{"formula": "EuMnO3", "sg": "Pnma", "xc": "HSE06+D3", "a [Å]": 5.824, "length of lattice vector b [Å]": 7.372, "lattice constant c [Å]": 5.318, "experiment": "a = 5.866, b = 7.448, c = 5.34 Å (diffraction, on the paper's own axes)"}
{"formula": "Cu4O3", "sg": "#141", "xc": "MS2", "a [Å]": 5.803, "lattice constant c [Å]": 9.836, "experiment": "a = 5.837, c = 9.932 Å (paramelaconite)"}
{"formula": "CaAl4O7", "sg": "C2/c", "xc": "PBE0", "a [Å]": 12.866, "length of lattice vector b [Å]": 8.880, "lattice constant c [Å]": 5.446, "β angle [degrees]": 106.49, "experiment": "a = 12.886, b = 8.883, c = 5.442 Å (295 K, powder X-ray diffraction, on the paper's own axes)"}
{"formula": "wurtzite-derived BeSiN2", "xc": "r2SCAN+D4", "a [Å]": 4.957, "length of lattice vector b [Å]": 5.724, "lattice constant c [Å]": 4.659, "experiment": "a = 2.869, c = 4.668 Å (mean value; basic cell, superstructure ignored, on the paper's own axes)"}
{"formula": "LaOBr", "sg": "#129", "xc": "PBE+D3", "a [Å]": 4.138, "lattice constant c [Å]": 7.381, "experiment": "a = 4.159 Å (PbFCl type)"}
{"formula": "3R-InAgO2", "xc": "r2SCAN0", "a [Å]": 3.266, "lattice constant c [Å]": 18.838, "experiment": "a = 3.277, c = 18.887 Å (3-layer polytype, powder XRD)"}
{"formula": "1T-NiTe2", "sg": "P-3m1", "xc": "r2SCAN meta-GGA", "a [Å]": 3.862, "lattice constant c [Å]": 5.433, "experiment": "a = 3.869, c = 5.308 Å (melonite, cadmium iodide type)"}
{"formula": "livingstonite HgSb4S8", "xc": "DFT (PBE)", "a [Å]": 22.559, "length of lattice vector b [Å]": 3.986, "lattice constant c [Å]": 30.759, "β angle [degrees]": 103.99}